First-principles data

TaCo3 [#194] by DFT-PBEsol -> mean atomic volume 11.5 Å³/atom [observed: TaCo3 (Pm-3m): volume = 12.36 Å³/atom (diffraction)]
zirconium monosulfide, (100) slab, ca. 9 Å thick, outermost sulfur exchanged for selenium by TM -> computed band gap 0.00 eV